Crystal & Space group & System & Theory & Remark & Result & measured \\
\hline
Ag2 Al3 Li1 O6 & C2/m & at the lattice parameters of LiAg$_{2}$Ga$_{3}$O$_{6}$ & GGA-PBEsol & - & lowest optical phonon frequency at Γ (imaginary shown as negative) 103.9 1/cm; average electronic part of the relative permittivity 4.612; orientationally averaged refractive index in the long-wavelength limit 2.147 & - \\
ordered Rb$_{0.5}$K$_{0.5}$O & C2/c & +0.75% [001] uniaxial strain & PET-MAD-S 1.6+D3(BJ) (machine-learned potential) & - & E$_{strained}$ − E$_{unstrained}$ 0.094 meV/atom; uniaxial stress σ (positive in tension) 0.192 GPa & - \\
Cr1 Mo4 & P$\bar{1}$ & - & HSE & - & mean atomic volume 15 Å^3/atom & - \\
Ba1 La2 Se3 & P$\bar{3}$m1 & - & GGA-PBEsol & - & elastic stiffness c33 90.88 GPa; elastic stiffness c44 51.53 GPa; ν$_{VRH}$ 0.283; polycrystalline longitudinal elastic wave velocity v$_{l}$ 4.130 km s⁻¹; aggregate shear-wave velocity V$_{S}$ 2.270 km s⁻¹; θ$_{D}$ from the mean sound velocity 244.1 K & - \\
ordered Ba$_{0.75}$Ca$_{0.25}$ZnGe & C2/m & - & r²SCAN & - & E$_{form}$ -0.6 eV/atom & - \\
Si1 Te2 & Fd$\bar{3}$m & - & LDA (VWN) & doubtful & mean density of states in a window of roughly ±0.4 eV centred on E$_{F}$ 0.622 states/eV per atom & - \\
La1 Ni1 O2 & P4/mmm & under biaxial strain of -2% in the (100) plane & SevenNet-0 (machine-learned potential) & without LO-TO splitting & highest phonon wavenumber at q = 0 (without LO–TO splitting) 484 1/cm & - \\
VNO2F6 & Cmmm & at 1 GPa & HSE06+D3(BJ) & - & calculated direct band gap 5.207 eV & - \\
VAu & P21/m & - & GGA-PBEsol & - & aggregate shear-wave velocity V$_{S}$ 1.592 km s⁻¹; θ$_{D}$ from the mean sound velocity 217.3 K & - \\
C3 Hf1 Nb1 Ta1 & P$\bar{3}$m1 & - & DFT-LDA & - & mean density of states in a window of roughly ±0.4 eV centred on E$_{F}$ 0.297 states/eV per atom & - \\
In2SbAs & P3m1 & - & AM05 & - & calculated E$_{gap}$ 0.0 eV & InAs0.50Sb0.50 (alloy, zinc blende, F-43m): band gap = 0.11 eV (film, 5 K, magneto-infrared transmission) \\
Fe4 Hf1 Si3 & P4/mmm & - & r²SCAN & without LO-TO splitting & highest phonon wavenumber at q = 0 (without LO–TO splitting) 453 1/cm & - \\
Cu7Si & Fm-3m & -0.5% uniaxial strain along [110] & HSE & - & mean density of states in a window of roughly ±0.2 eV centred on E$_{F}$ 0.224 states/eV per atom; E$_{strained}$ − E$_{unstrained}$ 0.160 meV/atom; uniaxial stress σ (positive in tension) -0.821 GPa & - \\
L12 FePt$_{3}$ & Pm$\bar{3}$m & +3% [110] uniaxial strain & HSE & not the ground state & lowest optical phonon frequency at Γ (imaginary shown as negative) 96.34 1/cm & - \\
B1 Ga3 In2 P6 & Pmm2 & - & GGA-PBEsol & doubtful: the gap is so narrow that the bands may be inverted & electron effective mass 0.27 m₀ & - \\
Ba2LuAuO6 & Fm-3m & - & r²SCAN & - & mean atomic volume 14 Å^3/atom & - \\
InAl2BN4 & P-42m & +3% biaxial strain in the (001) plane, other dimensions held & MS2 & - & E$_{strained}$ − E$_{unstrained}$ 26.16 meV/atom; avg. in-plane stress (+ = tension) 13.20 GPa & - \\
PdCu4Sn & F-43m & - & MS1 & - & calculated E$_{gap}$ 0.0 eV & - \\
half-Heusler ZnNiSb & - & - & GGA-PBEsol & - & mean atomic volume 17 Å^3/atom & - \\
P2 Ru2 Y1 & I4/mmm & - & GGA-PBEsol & - & E$_{form}$ -1.1 eV/atom & - \\
Ag2 Hg1 S1 Se3 Sn1 & Cm & - & HSE & - & calculated direct band gap 0.456 eV & - \\
Ga2AlN2P & P3m1 & - & GGA-PBEsol & - & mean density of states in a window of roughly ±0.2 eV centred on E$_{F}$ 0.098 states/eV per atom & - \\
ordered GaTe$_{0.5}$Se$_{0.5}$ & R3m & - & rev-vdW-DF2 & - & bulk elastic modulus 27 GPa & - \\
montroydite (HgO) & - & under biaxial strain of -1% in the (001) plane & r2SCAN+D3(BJ) & - & mean atomic volume 16 Å^3/atom & unstrained HgO (Pnma): volume = 16.07 Å³/atom (diffraction) \\
InGa2N3 & Imm2 & at 2.5 GPa & GGA-PBEsol & - & calculated direct band gap 0.752 eV & - \\
WZr3C4 & Amm2 & - & HSE & - & mean density of states in a window of roughly ±0.2 eV centred on E$_{F}$ 0.356 states/eV per atom & - \\
Be1 S3 Te3 Zn5 & P3m1 & - & GGA-PBEsol & - & lowest optical phonon frequency at Γ (imaginary shown as negative) 29.32 1/cm; average κ$_{L}$ at 300 K 8.749 W/(m K); κ$_{L}$ perpendicular to c at 300 K 10.37 W/(m K); isotopically pure lattice thermal conductivity κ$_{pure}$ at 300 K, averaged over x, y and z 9.092 W/(m K) & - \\
B3 In1 N3 P1 & R3m & - & r2SCAN-L & - & harmonic mean of the directional hole effective masses 0.381 m₀ & - \\
Ca2 Pb1 & Fm$\bar{3}$m & - & GGA-PBEsol & - & mean atomic volume 36 Å^3/atom & - \\
ordered HfCuSiAs$_{0.5}$P$_{0.5}$ & P4mm & - & r²SCAN & - & ρ$_{ph}$(300 K) in the ab plane 11.86 uOhm cm; phonon resistivity ρ$_{ph}$ parallel to c at T = 300 K 45.12 uOhm cm; λ$_{e}$-ph 0.178; conduction-electron mean free path at 300 K 20.03 nm & - \\
Ir3 Rh1 Sr2 & R$\bar{3}$m & - & PET-OMat-S (machine-learned potential) & without LO-TO splitting & highest phonon wavenumber at q = 0 (without LO–TO splitting) 181 1/cm & - \\
ordered LaCr$_{2}$Si$_{0.5}$Ge$_{1.5}$C & I4mm & - & MACE-MPA-0 (machine-learned potential) & - & maximum zone-centre vibrational frequency of the computational cell 509.5 1/cm & - \\